DFT results

Crystal	Space group	System	Method	Remark	Calculated minimum direct band gap [eV]	experiment
vacancy-ordered double perovskite cesium hexabromotellurate(111) slab	Fm-3m	18.8 Å slab	hybrid DFT (HSE06)	-	2.955	-
RbLuO2(11-20) slab	P63/mmc	5.1 Å slab	hybrid DFT (HSE06)	-	2.502	-
ordered CdS0.6Te0.4(11-20) slab	R3m	8.6 Å slab	HISS	-	2.504	-
Tl2Cu2HfS4(010) slab	C2/m	5.6 Å slab	hybrid DFT (HSE06)	-	2.049	-
LiAuS2(100) slab	C2/m	16.8 Å slab	DFT (r2SCAN)	doubtful: two programs disagree under PBEsol	1.194	-
Ra2PdO3(001) slab	Immm	13.5 Å slab	DFT (r2SCAN)	-	0.729	-
Cs2Rb2HgBi2	R-3m	(11-20) surface, 12.7 Å film	hybrid DFT (HSE06)	-	0.821	-
barium calcium tungstate (Ba2CaWO6)	Fm-3m	(110) slab, 5.9 Å slab	DFT (r2SCAN)	-	3.145	bulk Ba2CaWO6 (I4/m): band gap 3.6 eV (powder, diffuse reflectance)
NaAgF2(100) slab	C2/m	13.6 Å slab	hybrid DFT (HSE06)	-	3.900	-
HfZr2TiS8	Pm	-	r²SCAN+D3(BJ)	-	0.857	-
RhPoAt	C2/m	free-standing 2D crystal, 2-layer slab	N12-SX	-	1.299	-
K2NiF6	Fm-3m	-	MS1	-	3.110	-
ordered MoSe0.5S1.5	Pm	-	HSE06+D3	-	2.126	-
Pb2SnS3	-	(100) film, about 8 Å thick ({110} on the underlying cubic axes), with Zn for the outermost Pb	HISS+SOC	-	1.452	-
RuBiSb	P21/c	-	HSE12s	doubtful	0.625	-
LiAg3Cl4(100) slab	I-42m	5.8 Å slab	hybrid DFT (HSE06)	-	3.999	-